Compound, Symmetry, System, observed, Functional, Remark, Result
CuCo5S8, F-43m, -, -, PBE, -, density of states within about 0.4 eV of the Fermi energy 0.567 states/eV per atom
BaAg3Ga4, P4/mmm, on the lattice of BaCu3Ga4, -, LDA, -, density of states within about 0.2 eV of the Fermi energy 0.409 states/eV per atom
rhombohedral ordered Cr2S1.5Se1.5, #146, +0.8% uniaxial deformation along [0001], -, r²SCAN, -, calculated minimum direct band gap 0.358 eV
orthorhombic Ni4PdPtFe2, #38, -1.5% uniaxial deformation along [001], -, PET-OMat-S (machine-learned potential), -, cell volume per atom 12.3 A^3/atom
MgCu2-type Ni2Sc, -, under biaxial strain of +0.5% in the (001) plane, unstrained Ni2Sc (Fd-3m): volume 13.84 Å³/atom (diffraction), PBEsol, -, cell volume per atom 13.2 A^3/atom
Ti3Ni3Al2, Pm, +2% biaxial strain in the (001) plane, -, MEAM (force field), -, cell volume per atom 14.2 A^3/atom
Cs2AgYCl6, Fm-3m, -, -, PBEsol, -, calculated band gap 3.69 eV
Al2NP, P3m1, -1% biaxial strain in the (0001) plane, -, r²SCAN, -, E(ε) − E(0) 2.535 meV per atom; mean in-plane stress (negative in compression) -2.668 GPa
orthorhombic Sn4Pt, #68, under biaxial strain of +1% in the (001) plane, -, rev-vdW-DF2, doubtful, E(ε) − E(0) 1.561 meV per atom
hexagonal La2O2S, -, -, -, GW (G₀W₀@PBE), -, calculated band gap 4.58 eV
α-LiAlO2, R-3m, -, -, r2SCAN+D3(BJ), -, calculated band gap 7.76 eV
Tl2Ga2SeSTe2, -, sheet, -, PBEsol, -, calculated minimum direct band gap 1.067 eV
ordered W0.5Mo0.5S2, -, "two-dimensional crystal, +0.5% equibiaxial in-plane strain", -, LDA, -, E(ε) − E(0) 0.725 meV per atom; mean normal membrane stress (tension positive) 0.912 N/m
monoclinic Ta3Ge4Si2, #5, sheared by +1.5% between the [010] and [001] axes, -, PET-OMat-S (machine-learned potential), -, E(ε) − E(0) 1.041 meV per atom; σ_shear 1.443 GPa
trigonal AlGaNAs, #156, under biaxial strain of -2% in the (0001) plane, -, LDA, -, cell volume per atom 15.7 A^3/atom
trigonal InRh3Fe2, #164, under biaxial strain of +0.5% in the (11-20) plane, -, PET-OMat-S (machine-learned potential), -, cell volume per atom 14.8 A^3/atom